Task: estimate the PBEsol+SOC result for hexagonal MnCoGe (space group P63/mmc) (+3% uniaxial strain along [11-20]).
Answer: density of states within about 0.2 eV of the Fermi energy 0.824 states/eV per atom, highest spin moment of any atom 2.910 Bohr magnetons and maximum absolute site-resolved orbital moment m_orb 0.020 Bohr magnetons
As measured, MnCoGe (hexagonal Ni2In-type, P63/mmc) has an ordered moment of 2.4 μB (for Mn, NMR).

Q: What does PBEsol give for Ba₂YAg₅S₆ (space group #12) (+0.5% biaxial strain in the (010) plane)?
A: The ΔE vs. the undeformed cell is 0.386 meV per atom and the ⟨σ∥⟩ (tension positive) is 0.556 GPa.

Task: estimate the PBEsol result for AgTaCl₆ (space group #148) (at 1 GPa).
Answer: lowest zone-center optical phonon frequency (negative if imaginary) 51.19 cm⁻¹

Task: estimate the MACE-MPA-0 (machine-learned potential) result for TiNbWRu (space group #47).
Answer: mean atomic volume 15.9 Å³ per atom

Task: estimate the r2SCAN+SOC result for RhPt₂Sn (space group #123).
Answer: density of states within about 0.2 eV of the Fermi energy 0.590 states/eV per atom and average electron speed at the Fermi level 3.043 10⁵ m/s

Q: What does r2SCAN give for CuGaSeTe (space group I212121) (+0.8% biaxial strain in the (100) plane) (remark: without LO-TO splitting)?
A: The maximum zone-center phonon frequency (no LO-TO splitting) is 220 cm⁻¹.

Task: estimate the HSE06 result for indium orthoniobate (InNbO₄) (space group #30) (-2.4% biaxial strain in the (001) plane).
Answer: calculated Eg 5.02 eV

Task: estimate the r2SCAN-L result for ScRuGa (space group Imma) (remark: doubtful: it includes the strain energy of another functional's geometry).
Answer: enthalpy of formation -0.58 eV/atom

Task: estimate the rVV10 result for Au2Bi2O2SSe (space group P4mm) (on the lattice of Ag2Bi2O2SSe).
Answer: lowest zone-center optical phonon frequency (negative if imaginary) -116.8 cm⁻¹

Q: What does r2SCAN give for YZrAl6 (space group P-6m2)?
A: The enthalpy of formation is -0.45 eV/atom.

Task: estimate the MS0 result for Th₃S₃H₃IBr₂ (space group #8) (remark: doubtful).
Answer: harmonic mean of the directional hole effective masses 1.155 m0

Task: estimate the r2SCAN+SOC result for Ag₈SeF₆ (space group #148) (remark: doubtful: it includes the strain energy of another functional's geometry).
Answer: enthalpy of formation -0.96 eV/atom

Task: estimate the r2SCAN result for Cu₂CdHfSe₂Te₂ (space group #42) (-0.5% biaxial strain in the (001) plane).
Answer: distance from Hf to its farthest first-shell neighbor 2.737 Å and perpendicular strain ε⊥ along the (001) normal 0.661 %

Task: estimate the PET-MAD-S 1.6 (machine-learned potential) result for Sc₄As₃S (space group #65) (+2% biaxial strain in the (001) plane).
Answer: mean atomic volume 20.4 Å³ per atom

Q: What does rVV10 give for TiMoRu₃Ni₃ (space group #99)?
A: The mean atomic volume is 13.4 Å³ per atom.

Q: What does PBEsol give for ZrAl3-type Pd₃In (space group #139) (+1% biaxial strain in the (100) plane)?
A: The ΔE vs. the undeformed cell is 1.849 meV per atom and the ⟨σ∥⟩ (tension positive) is 1.831 GPa.

Task: estimate the HSE06 result for RbAsSe3 (space group Immm).
Answer: calculated Eg 1.44 eV

Task: estimate the PBEsol result for TiPtAuAg (space group I-4m2).
Answer: calculated Eg 0.00 eV

Task: estimate the r2SCAN result for Cd₄HgSeTe₄ (space group #160).
Answer: electron band mass 0.05 m0

Task: estimate the SOGGA result for Ir₆Ge₂Si (space group #174).
Answer: density of states within about 0.2 eV of the Fermi energy 0.961 states/eV per atom

Task: estimate the HSE06 result for MgCd₂HgSe₄ (space group #121) (+2.4% biaxial strain in the (001) plane).
Answer: calculated minimum direct band gap 1.411 eV, ΔE vs. the undeformed cell 4.452 meV per atom and ⟨σ∥⟩ (tension positive) 1.031 GPa

Q: What does MACE-MPA-0 (machine-learned potential) give for Cu₄Sn₂S₂TeSe₃ (space group #1)?
A: The VRH shear modulus G is 17.36 GPa, the E_VRH is 46.69 GPa, the highest zone-center phonon frequency of the computed cell is 269.3 cm⁻¹, the mixing energy relative to Cu₂SnSSe₂ and Cu₂SnSTe₂ in the Cmc21 structure is 4.320 meV per atom, the polycrystalline Poisson's ratio ν (Hill average) is 0.345 and the aggregate compressional wave velocity VP is 3.686 km/s.

Q: What does PBEsol give for WO3 (space group P4/nmm) (-1.2% biaxial strain in the (100) plane)?
A: The mean atomic volume is 13.7 Å³ per atom.
In the lab, unstrained WO3 (P4/nmm) shows a volume of 13.83 Å³/atom (diffraction).

Task: estimate the HSE06 result for ZrAuGa (space group #12).
Answer: calculated Eg 0.00 eV